Experimentally, unstrained LaCuO3 (R-3c) has a volume of 11.54 Å³/atom (diffraction). With DFT (PBEsol), we obtain for LaCuO₃ [#167] (-1.2% axial strain in the [112̄0] direction) a volume of 11.2 Å³/atom. Calculations on CaRu₂Zn₂B [#123] with TPSS yield a volume of 15.8 Å³/atom. With DFT (r2SCAN), we obtain for GaAl3N4 [P-43m] (+1.5% biaxial strain in the (001) plane) a volume of 10.8 Å³/atom. With r2SCAN+SOC, we obtain for KMg₄Sb₃ [#123] a volume of 30.6 Å³/atom. With hybrid DFT (HSE06), we obtain for ScTi₂N₃ [#164] a volume of 9.9 Å³/atom. Calculations on AsFCl2 [Cm] (at 3 GPa) with DFT-LDA yield a volume of 19.3 Å³/atom. With DFT (r2SCAN), we obtain for KNa2VO8 [I-42m] a volume of 12.7 Å³/atom. Experiment gives NaInTe2 (I4/mcm) a volume of 31.53 Å³/atom (diffraction). With DFT (PBEsol), we obtain for NaInTe₂ [#164] a volume of 29.7 Å³/atom. Calculations on Bi2OS2 [P4/nmm] with DFT-LDA yield a volume of 21.1 Å³/atom. Calculations on CaPdAl₆ [#123] with MACE-MPA-0 (machine-learned potential) yield a volume of 19.5 Å³/atom. Calculations on MgScPdSn [#216] with AM05 yield a volume of 18.9 Å³/atom. With HISS, we obtain for Mo₄Cu [#2] a volume of 14.8 Å³/atom. Calculations on LaGaAl3 [Fmm2] with TM yield a volume of 20.2 Å³/atom. Calculations on PdCuSc₂ [#225] with DFT-LDA yield a volume of 16.4 Å³/atom. Calculations on HfVGe [#129] with DFT (r2SCAN) yield a volume of 16.4 Å³/atom. With revTPSS, we obtain for IrNiCu₂ [#99] a volume of 11.8 Å³/atom. Calculations on PbSn₄Te₅ [#166] with MACE-MPA-0 (machine-learned potential) yield a volume of 33.3 Å³/atom. In experiments on Ti2Sn (P63/mmc), the volume is 17.81 Å³/atom (diffraction). Calculations on Ti₂Sn [#194] with DFT (PBEsol) yield a volume of 17.7 Å³/atom. Calculations on LiCuGa₂Se₂S₂ [#5] with DFT (PBEsol) yield a volume of 20.3 Å³/atom. Calculations on BaMnNiSbAs [#20] with SevenNet-l3i5 (machine-learned potential) yield a volume of 22.9 Å³/atom. Calculations on Rb2KIrO6 [Fm-3m] with MS0 yield a volume of 17.6 Å³/atom. With DFT (r2SCAN), we obtain for Cs₂TlInF₆ [#225] a volume of 21.1 Å³/atom. Calculations on LaLu₂Zn [#99] with AM05 yield a volume of 26.3 Å³/atom. With PET-OMAD-S (machine-learned potential), we obtain for Sn₂TeS₃ [#166] a volume of 25.1 Å³/atom.